According to DFT-PBEsol, the (100) Pt1 Zn1 Zr4 surface (C2/m) (21.7 Å thick film) has an electronic density of states near the Fermi level (within about 0.2 eV) of 1.038 states/eV per atom. In the lab, PtFe (P4/mmm) shows a volume of 13.70 Å³/atom (diffraction). According to SevenNet-0 (machine-learned potential), PtFe (R-3m) has a volume per atom of 14.2 Å^3/atom. At the DFT (LDA) level, the (110) Co1 Cu1 Fe2 surface (Pmmm) (6.0 Å thick film) shows a specific surface energy of 2.64 J/m². According to DFT-PBE, the (11-20) Ca1 O2 Te1 Ti1 surface (P3m1) (7.3 Å thick film) has a specific surface energy of 0.23 J/m². At the DFT-PBEsol level, the (001) surface of orthorhombic PtSi (Pnma) (11.8 Å film) shows an electronic density of states near the Fermi level (within about 0.2 eV) of 0.289 states/eV per atom. According to DFT (LDA), NaLiCu2TiSe4 (P-42m) (remark: doubtful: it includes the strain energy of another functional's geometry) has an E_mix (ref. NaCu3TiSe4 and NaLi3TiSe4, both P-43m) of -15.33 meV/atom. According to DFT-PBEsol, the (100) surface of TiPtSi2 (Pmn21) (6.0 Å film) has an average nearest-neighbor distance of 2.491 Å, a height difference between the highest and lowest nuclei in the film of 4.289 Å and a minimum interatomic distance of 2.421 Å. According to DFT-HSE06, the (11-20) As1 Cd2 Cl1 surface (P3m1) (6.7 Å thick film) has a calculated E_gap of 1.72 eV. According to revPBE, LaNi2SiGe (Fmm2) (remark: doubtful: it includes the strain energy of another functional's geometry) has an E_mix (ref. LaNi2Ge2 and LaNi2Si2, both I4/mmm) of 0.435 meV/atom. According to vdW-DF-C09, a thin (0001)-oriented layer of Ag (silver) (thickness of about 14 Å, with substitution of the outermost Ag by In) has an electronic density of states near the Fermi level (within about 0.2 eV) of 0.322 states/eV per atom. At the PBE+D3(BJ) level, a two-dimensional crystal of InS (indium monosulfide) (P-6m2) (2L) shows an ionisation energy of 6.10 eV. According to DFT-PBE, a neutral niobium vacancy (site 1 of 2) in La1 Nb2 O8 Y1 (C2) (24-site supercell) has a total spin moment per cell of 1 μ_B and a largest local spin magnetic moment μ_spin of 0.393 μ_B.